We ran HSE on PdNi in R-3m and found that its cell volume per atom is 13.4 Å³ per atom. We ran r2SCAN+SOC on Na2AcScSe4 in P2/m (remark: doubtful: it includes the strain energy of another functional's geometry) and found that its E_form is -1.87 eV/atom. We ran vdW-DF-cx on CdHg2Zn2Se5 in I-4m2 (-2% biaxial strain in the (001) plane) and found that its E(ε) − E(0) is 2.901 meV atom⁻¹ and its average in-plane stress (tensile positive) is -0.854 GPa. When Ba2Sr2AsSbCl2 in P2/m is calculated with r2SCAN+D3(BJ)-ATM, the average electron effective mass is 0.43 m_0. When Ba2SrWO6 in C2/m is calculated with vdW-DF (remark: doubtful: the cell and its end members may not have kept one structure), the mixing energy relative to Ba3WO6 and Sr3WO6 in the C2/m structure is -64.97 meV atom⁻¹. When Zn2GeO4 in I-42m is calculated with GGA-PBEsol, the cell volume per atom is 13.1 Å³ per atom. Experimentally, Zn2GeO4 (R-3) has a volume of 13.41 Å³/atom (diffraction). When Ga2Te2S in Cc is calculated with PET-OMat-S (machine-learned potential), the arithmetic mean of the Voigt and Reuss shear moduli is 13.56 GPa, the isotropic Young's modulus in the Voigt–Reuss–Hill (VRH) scheme is 32.74 GPa, the highest Γ-point phonon frequency of the simulation cell is 319.7 cm⁻¹, the mixing energy relative to Ga2S3 and Ga2Te3 in the I41md structure is -10.17 meV atom⁻¹, the isotropic Poisson ratio (VRH) is 0.207 and the longitudinal wave velocity of the polycrystalline aggregate is 2.851 km/s. When BaTiO3 in C2221 is calculated with r²SCAN, the average high-frequency dielectric constant is 5.173 and the n∞ (orientational average) is 2.274. As measured, BaTiO3 (P4mm) has an electronic permittivity of 5.76 (square of refractive index). As measured, BaTiO3 (cubic) has a refractive index of 2.42 (single crystal, above 130 C). When Sc3ZnO in P63/m is calculated with GGA-PBEsol (remark: without LO-TO splitting), the highest-frequency Γ mode without LO–TO splitting is 594 cm⁻¹. We ran rVV10 on Mo3SSe5 in P3m1 and found that its arithmetic mean of the Voigt and Reuss shear moduli is 27.73 GPa, its isotropic Young's modulus in the Voigt–Reuss–Hill (VRH) scheme is 69.80 GPa, its elastic tensor component C11 is 146.8 GPa, its elastic tensor component C12 is 9.12 GPa, its elastic tensor component C13 is 29.62 GPa and its elastic tensor component C33 is 48.50 GPa. We ran HSE on MgHgTe2 in P3m1 and found that its calculated Eg (direct) is 0.922 eV. When Pb4P2IBr in P2/m (on the lattice of Ba4P2IBr) is calculated with PET-MAD-S 1.6 (machine-learned potential) (remark: without LO-TO splitting), the highest-frequency Γ mode without LO–TO splitting is 162 cm⁻¹. We ran LDA on PdAg3 in I4/mmm and found that its cell volume per atom is 15.5 Å³ per atom. When Cu2InGaSe2S2 in Fmm2 is calculated with GGA-PBEsol, the cell volume per atom is 21.0 Å³ per atom. When Ti3Rh2Ag in P4/mmm is calculated with TM, the total magnetic moment per atom is 0.23 Bohr magnetons per atom. When LaLuNiCu in Amm2 is calculated with PET-OMat-S (machine-learned potential), the E_form is -0.32 eV/atom.